According to PBEsol, Ba₃Fe₂PbO₉ (barium iron lead oxide) (P-3m1) (remark: not the ground state) has a volume of 13.1 Å³/atom. At the TM level, cubic BaZrO₃ (ε_biax = -3% in the (110) plane) shows a volume of 14.3 Å³/atom. In the lab, unstrained BaZrO3 (Pm-3m) shows a volume of 14.73 Å³/atom (diffraction). According to r²SCAN+rVV10, Ni₄AgSe₈ (nickel silver selenide) (F-43m) has a volume of 19.9 Å³/atom. According to r²SCAN, YSb₂O₄Cl (P4/mmm) has a volume of 15.6 Å³/atom.